[optB88-vdW] PtS2 in P-3m1, sheet, 4 layers: ionization potential (IP) = 5.49 eV
[MACE-MPA-0+D3(BJ) (machine-learned potential)] S in P3121 (remark: doubtful: it relaxed to a cell whose proportions differ from the given one's by over 8%): average volume per atom = 27.0 Å^3/atom [experiment: S (Fddd): volume 25.76 Å³/atom (298 K, diffraction)]
[PBE] Si2N2O in Cmc21, (110) surface, 14.2 Å thin film: ionization potential (IP) = 6.69 eV
[r²SCAN] SnS2 in Fd-3m, (001) surface, 7.9 Å thin film: average nearest-neighbor distance ⟨dNN⟩ = 2.516 Å, slab thickness d between the centres of the outermost atoms = 5.688 Å, minimum nearest-neighbour distance = 2.466 Å
[HSE06@PBE] antifluorite Li2O, (110) surface, 13.1 Å thin film: EA = 1.29 eV
[PBE] Li2RhPtGa4 in R-3m, Pd dopant on a Rh site, biaxially strained by +2% in the (0001) plane ({111} in cubic notation), 14.3% replaced by palladium: cell parameter a = 4.428 Å, length of lattice vector c = 21.07 Å, average nearest-neighbor distance at the 8-coordinate dopant site = 2.713 Å, volume change per atom = 0.172 %
[HSE06@PBE] HfZr2Se6 in C2/m, sheet, 1 layer: theoretical lowest direct band-gap energy E_dir = 1.426 eV
[r²SCAN] PbSiGe2 in P3m1, (11-20) surface, 6.3 Å thin film (remark: doubtful: it includes the strain energy of another functional's geometry): specific surface energy = 0.75 J/m^2
[PBEsol] Ga5Al3As8 in P3m1: theoretical largest gap near EF = 0.433 eV, theoretical E_LUMO − E_HOMO = 0.433 eV
[PET-MAD-S 1.6 (machine-learned potential)] ZrTiSi2 in P21/m: Hill shear modulus = 93.65 GPa, Young's modulus (Voigt–Reuss–Hill average) = 227.8 GPa
[PBEsol] Sn9Si in R3m: DOS near EF (about ±0.4 eV) = 0.108 states/eV per atom
[PBE] YInAlN3 in P3m1: cell parameter a = 3.263 Å, length of lattice vector c = 7.865 Å